Calculated properties

When BaMoO4 (I41/a) is measured, the highest zone-centre phonon is 892 cm⁻¹ (spontaneous Raman).
Q: What does DFT (PBEsol) give for BaMoO4 [P2_1/m] (remark: without LO-TO splitting)?
A: The highest phonon wavenumber at q = 0 (without LO–TO splitting) is 905 cm⁻¹.

Q: What does DFT (LDA) give for Na substituting for Al in Cu3Al [Pmmn] (25% Na)?
A: The D(E) averaged from about 0.4 eV below to about 0.4 eV above E_F is 0.299 states/eV per atom.